Computed values

formula & space group & case & theory & volume [Å³/atom] & experiment \\
\hline
infinite-layer SrCuO$_2$ & - & - & PBEsol & 12.9 & - \\
C49 zirconium disilicide & - & - & PBEsol & 16.3 & volume = 16.79 Å³/atom (diffraction) \\
In6Al2Sb3As5 & R3m & - & PBEsol & 29.2 & - \\
I & I4/mmm & at 2 GPa & PBEsol+D3(BJ) & 31.9 & I (Cmce) at ambient pressure: volume = 42.63 Å³/atom (diffraction) \\
B2 CoGa & Pm-3m & - & LDA & 11.2 & volume = 11.92 Å³/atom (diffraction) \\
Mn$_2$Mg$_5$Ga intermetallic & Pbam, orthorhombic & - & r2SCAN & 18.9 & - \\
TiNi3Si2 & C2/m & - & r2SCAN & 12.3 & - \\
C22H24S2 & P-1 & at 0.5 GPa & rVV10 & 8.8 & C22H24S2 (P-1) at ambient pressure: volume = 9.79 Å³/atom (300 K, diffraction) \\
Ti5Al2C3 & R-3m & -1% uniaxial strain along [11-20] & PBEsol & 12.8 & - \\
B3 titanium monocarbide & - & - & GFN1-xTB (tight binding) & 12.0 & TiC (Fm-3m): volume = 10.13 Å³/atom (diffraction) \\
HfZrNi$_2$Au intermetallic & Cmmm, orthorhombic & (001) in-plane biaxial strain of -1% & PET-OMat-S (machine-learned potential) & 16.2 & - \\
MgGeZnSe$_3$ & P3m1, trigonal & pressurized to 1 GPa & WC & 20.5 & - \\
Pb$_3$Au$_2$Zn$_2$P$_4$ (lead gold zinc phosphide) & P$\bar{3}$m1, trigonal & - & LDA & 20.6 & - \\
Sr2UNiO6 & Fm-3m & - & CHGNet 0.3.0 (machine-learned potential) & 14.1 & - \\
Cu$_2$HgSiO$_4$ & Pmn2$_1$, orthorhombic & - & BEEF-vdW & 12.8 & - \\
cubic perovskite caesium magnesium fluoride & - & - & PBEsol & 14.6 & - \\